- orthorhombic Al₂AsPO₈ (P222, orthorhombic), ε_biax = -0.8% in the (100) plane: PBE+D3(BJ) maximum first-shell bond length around phosphorus 1.571 angstrom, out-of-plane strain normal to (100) 0.051 %
- cubic CsPbBr₃ (Pm-3m, cubic), with the lattice vectors of CsPbI₃: DFT (PBEsol) conduction-band effective mass 0.26 mₑ
- CuSe (P4/nmm), +2.4% biaxial strain in the (001) plane: DFT-LDA volume per atom 18 Å3/atom; vs measured: unstrained CuSe (P63/mmc): volume = 19.31 Å³/atom (diffraction)
- Fe2PtNi9 (Cmmm): EAM (force field) isotropic shear modulus μ (Hill approximation) 72.40 GPa, E_Hill 191.4 GPa, Voigt-Reuss-Hill Poisson ratio ν_VRH 0.322, longitudinal wave velocity of the polycrystalline aggregate 5.151 km s⁻¹, aggregate shear-wave velocity V_S 2.638 km s⁻¹, Θ_D (elastic) 394.3 K
- trigonal ordered AlSe₀.₇₅S₀.₂₅ (P3m1, trigonal): PBE+rVV10L harmonic mean of the directional hole effective masses 0.451 mₑ
- monoclinic CsH₂PO₄ (P2₁/m, monoclinic), ε_biax = +0.75% in the (001) plane: DFT (PBE) (remark: doubtful) harmonic mean of the directional hole effective masses 5.633 mₑ
- Zr2SnPtS8 (C2/m), -1.2% biaxial strain in the (100) plane: GFN1-xTB (tight binding) theoretical minimum direct band gap 0.460 eV
- Hf2Ti3VN6 (Cm), +1.5% uniaxial strain along [001], other dimensions held: r2SCAN meta-GGA mean density of states in a window of roughly ±0.4 eV centred on E_F 0.392 states/eV per atom, strain energy E_s 3.542 meV atom⁻¹, σ_uniaxial (tensile > 0) 7.324 GPa
- fluorite-type TiH₂: DFT-LDA mean density of states in a window of roughly ±0.2 eV centred on E_F 0.586 states/eV per atom, ⟨v_F⟩ 1.899 10⁵ m/s
- zinc-blende InP: WC theoretical minimum direct band gap 0.545 eV; vs measured: band gap = 1.35 eV (300 K)
- TaNbO4 (Pmmm), +2.4% uniaxial strain along [010]: r2SCAN meta-GGA maximum first-shell bond length around tantalum 2.105 angstrom, mean transverse normal strain -0.473 %
- orthorhombic Hf₂ZrMoO₈ (Amm2, orthorhombic): SevenNet-0 (machine-learned potential) volume per atom 11 Å3/atom